| Compound | Symmetry | System | Functional | Remark | Result | expt. |
|---|---|---|---|---|---|---|
| ScFeGe | P-62m | -1% biaxial strain in the (10-10) plane | PET-OMat-S (machine-learned potential) | - | average volume per atom 15.8 Å³ per atom | - |
| WMoO6 | Amm2 | +1.5% uniaxial strain along [010] | GGA-PBE | - | a 7.427 Å; b lattice parameter 5.643 Å; lattice parameter c 5.568 Å; D_calc 5.348 g/cm^3; average nearest-neighbour interatomic distance 1.798 Å; shortest center-to-vertex distance in the Mo coordination polyhedron 1.739 Å | - |
| GaAlN2 | P4/mmm | -1.6% biaxial strain in the (001) plane | PBE0@PBE | - | computed band gap 3.14 eV | - |
| CoFe2Ni | P4/mmm | - | MACE-MPA-0 (machine-learned potential) | without LO-TO splitting | highest optical phonon frequency at Γ 232 cm^-1 | - |
| LiMoPO5 | Pnma | -0.5% biaxial strain in the (100) plane | DFT-LDA | - | a 7.301 Å; b lattice parameter 6.473 Å; lattice parameter c 7.222 Å; D_calc 4.162 g/cm^3; average nearest-neighbour interatomic distance 1.677 Å; shortest center-to-vertex distance in the Mo coordination polyhedron 1.886 Å | - |
| InB5P2Sb4 | P3m1 | - | r²SCAN | - | D_calc 5.454 g/cm^3; average nearest-neighbour interatomic distance 2.173 Å; a 3.704 Å; lattice parameter c 18.40 Å; average distance from the P site to its first coordination shell 2.110 Å | - |
| W2Se3S | - | sheet | GGA-PBE | - | minimum optical phonon frequency ω_min at the Γ point (imaginary modes negative) 97.59 cm^-1 | - |
| Ti3C2 | R3m | +1% biaxial strain in the (0001) plane | GGA-PBE | - | (0001) out-of-plane strain -0.508 % | - |
| InGaAl2N4 | P3m1 | +3% uniaxial strain along [0001] | GW (G0W0 from PBE) | - | computed direct gap Eg,dir 1.744 eV | - |
| B2 CoAl | Pm-3m | +1% biaxial strain in the (001) plane | EAM (force field) | without LO-TO splitting | highest optical phonon frequency at Γ 289 cm^-1 | - |
| NaYAsBr | P4/mmm | -3% biaxial strain in the (001) plane, other dimensions held | optB88-vdW | - | strain energy per atom 24.72 meV atom⁻¹; average of the two in-plane principal stresses (tension taken as positive) -5.660 GPa | - |
| wurtzite AlSb | P63mc | - | r2SCAN+D3(BJ)-ATM+SOC | - | bulk elastic modulus 57 GPa | AlSb (F-43m): bulk modulus = 58.2 GPa |
| Mn3Fe9Co4 | Pmmm | -0.75% uniaxial strain along [001] | MEAM (force field) | - | strain energy per atom 0.228 meV atom⁻¹; uniaxial tensile stress (negative in compression) -0.845 GPa | - |
| K2OsCl5Br | I4mm | - | GGA-PBE | - | DOS within ~0.2 eV of EF 0.620 states/eV per atom; spin polarisation in the vicinity of the Fermi level -99.96 %; largest atomic spin magnetic moment 1.456 Bohr magnetons | - |
| fluorite-type CoSi2 | Fm-3m | +1% uniaxial strain along [111] | GGA-PBE | - | a 5.367 Å; D_calc 4.946 g/cm^3; average nearest-neighbour interatomic distance 2.322 Å; shortest center-to-vertex distance in the Co coordination polyhedron 2.322 Å; d_max from Co to its first coordination shell 2.331 Å; average transverse strain -0.302 % | unstrained CoSi2 (CaF2 type, Fm-3m): density = 4.92 g/cm³; unstrained CoSi2 (Fm-3m): a = 5.365 Å (300 K) |
| CoAl3 | P4/mmm | - | GGA-PBEsol | doubtful | mean magnitude of the group velocity on the Fermi surface 5.752 10⁵ m/s | - |
| Ni4AgCuSn2 | P4/mmm | +0.5% uniaxial strain along [100] | GGA-PBEsol | - | average volume per atom 13.5 Å³ per atom | - |
| L10 PtZn | P4/mmm | +2% biaxial strain in the (001) plane | GGA-PBE | - | (001) out-of-plane strain -2.938 % | - |
| CsRbCuInCl6 | F-43m | - | DFT-LDA | - | average volume per atom 24.2 Å³ per atom | - |
| Ba2TiSnO6 | P4/mmm | -3% biaxial strain in the (001) plane, other dimensions held | GGA-PBE | - | average of the two in-plane principal stresses (tension taken as positive) -12.92 GPa | - |
| HgBa2CuO4 | P4/mmm | +1.5% uniaxial strain along [100] | PBE+D3 | - | DOS within ~0.2 eV of EF 0.094 states/eV per atom; strain energy per atom 1.432 meV atom⁻¹; uniaxial tensile stress (negative in compression) 1.591 GPa | - |
| CoAgAl | P3m1 | - | SevenNet-0 (machine-learned potential) | - | C44 20.77 GPa; Hill-averaged Poisson ratio 0.409; longitudinal wave velocity of the polycrystalline aggregate 4.649 km/s; transverse elastic wave velocity in the polycrystal 1.821 km/s; θD^el 254.3 K | - |
| zeta-Fe2N-type W2C | - | -0.8% uniaxial strain along [001] | GGA-PBEsol | - | minimum optical phonon frequency ω_min at the Γ point (imaginary modes negative) 106.5 cm^-1 | - |
| InOCl | - | two-dimensional structure | HSE | - | computed band gap 3.99 eV | - |
| Co3PtGeSi3 | R3 | +1.2% biaxial strain in the (0001) plane | GGA-PBE | - | average volume per atom 12.4 Å³ per atom | - |
| LaScO3 | P3m1 | - | GGA-PBEsol | - | computed direct gap Eg,dir 3.769 eV | LaScO3 (Pnma): band gap = 6.0 eV (onset of optical conductivity) |
| AsMn2SbO6 | R3m | +3% biaxial strain in the (0001) plane | GGA-PBE | - | computed band gap 0.00 eV | - |
| ScB3P4 | Amm2 | on the lattice of AlB3P4 | r²SCAN | - | DOS within ~0.4 eV of EF 0.166 states/eV per atom | - |
| MgY2O4 | I4/mmm | - | LAK | - | computed band gap 3.72 eV | - |
| In2GeSiO7 | Cm | +1.5% biaxial strain in the (001) plane | GGA-PBE | doubtful | hole effective mass (harmonic mean over directions) 1.578 m0 | - |
| HfTi3O8 | C2/m | +2.25% shear strain between [100] and [010] | optB88-vdW | - | hole effective mass (harmonic mean over directions) 2.494 m0; strain energy per atom 1.991 meV atom⁻¹; shear stress component 2.550 GPa | - |
| Nb4AsP3 | Fdd2 | - | GGA-PBEsol | - | enthalpy of formation -1.01 eV atom⁻¹ | - |